Simulation summary

When Lu2ScBiO6 in R3 is calculated with AK13, the calculated lowest direct band-gap energy E_dir is 3.880 eV.
We ran HISS+SOC on Na2Ga2OSe3 in C2 (under uniaxial strain of -1% in the [010] direction) and found that its calculated lowest direct band-gap energy E_dir is 3.449 eV.
When SrSe2 in C2/c is calculated with HSE06, the calculated lowest direct band-gap energy E_dir is 1.536 eV.
When LiBeAs in P6_3mc is calculated with PBEsol, the calculated lowest direct band-gap energy E_dir is 1.661 eV.
When YScIn2N4 in P4mm (under uniaxial strain of -3% in the [001] direction) is calculated with Hartree-Fock, the calculated lowest direct band-gap energy E_dir is 8.909 eV.
We ran HSE06 on ordered Ba0.5Sr0.5SnTe2 in P2/m and found that its calculated lowest direct band-gap energy E_dir is 1.689 eV and its direction-averaged hole mass m_h (harmonic mean) is 0.337 m_0.
When 1T-HfS2 in P-3m1 is calculated with LDA, the calculated lowest direct band-gap energy E_dir is 1.569 eV.
We ran LDA on ZrSi2C3 in Pmm2 (remark: doubtful: the gap is so narrow that the bands may be crossed or inverted) and found that its calculated lowest direct band-gap energy E_dir is 0.491 eV.
When ordered Sr0.5Ca0.5O in P4/mmm (external pressure of 2 GPa) is calculated with DSH, the calculated lowest direct band-gap energy E_dir is 6.474 eV.
We ran revTPSS on MgLiN in P4_2/mmc and found that its calculated lowest direct band-gap energy E_dir is 1.026 eV. As measured, MgLiN (alloy, Fm-3m) has a band gap of 3.2 eV (photoacoustic spectroscopy).
When B2PAs in P-4m2 is calculated with PBEsol, the calculated lowest direct band-gap energy E_dir is 1.232 eV.
We ran HSE06 on ordered AlP0.5As0.5 in I-42d and found that its calculated lowest direct band-gap energy E_dir is 2.170 eV.